DFT results

Within optB86b-vdW, Ca2BrF2 in R-3m is found to have a calculated smallest direct gap of 0.85 eV.
Ca2WO2N2 in Imma was studied in DFT-r2SCAN, where its net magnetic moment μ equals 0.0 μB per atom.
Cs<sub>3</sub>LiNa<sub>2</sub>Sb<sub>2</sub> in P6<sub>3</sub>/mmc, #194 (gap: HSE06, wavelength: 589, thickness: 50) was studied in an independent-particle absorption spectrum (r²SCAN, shifted to HSE06's gap), where its calculated blueshift of the optical absorption onset from the electronic band gap equals 0.36 eV, its n(589 nm) equals 3.30 and its birefringence (λ = 589 nm) equals 0.111.
H<sub>4</sub>Pd<sub>4</sub>RhSc in Cmmm, #65 was studied in DFT-PBEsol, where its square-wire resistivity ρ (w = 8 nm, T = 300 K) equals 37.3 μΩ-cm.
Within r²SCAN+rVV10, AgBiCl<sub>2</sub>S in Cmcm, #63 is found to have a formation energy per atom of -0.8 eV per atom.
Within a learned potential, Reuss's bound at 300 K, on a structure that the potential relaxed and DFT didn't, Zr2Co in I4/mcm is found to have a Reuss-averaged bulk modulus B<sub>R</sub> at room temperature (ML potential) of 112.7 GPa. Experimentally, it has a bulk modulus of 100 GPa (tetragonal CuAl2-type, 303 K, high-pressure synchrotron XRD).
Within r²SCAN+D4, I-aurous bromide is found to have a mass density of 8.11 g cm⁻³ and an energy relative to competing phases of 20 meV per atom. When AuBr (phase not stated) is measured, the density is 7.9 g/cm³.
Within DFT-r2SCAN, Ge<sub>2</sub>Li<sub>7</sub>O<sub>10</sub>V in Cm, #8 is found to have a V/N of 10 Å³ per atom.
Within DFT-r2SCAN, chromium(III) phosphide (CrP) in P-6m2, #187 is found to have a V/N of 12 Å³ per atom. Measurements on CrP (Pnma) find a volume of 12.47 Å³/atom (diffraction).
Within DFT-HSE06, F<sub>3</sub>LiRa in Pm-3m, #221 is found to have a calculated bandgap of 9.1 eV.
Within DFT-r2SCAN, PdSn<sub>3</sub>Sr in I4mm, #107 is found to have a formation energy per atom of -0.6 eV per atom.
Within rev-vdW-DF2, tetragonal CuZr<sub>2</sub> is found to have a mass density of 7.12 g cm⁻³, an energy relative to competing phases of -25 meV per atom and an electronic DOS g(E<sub>F</sub>) of 0.57 per eV per atom.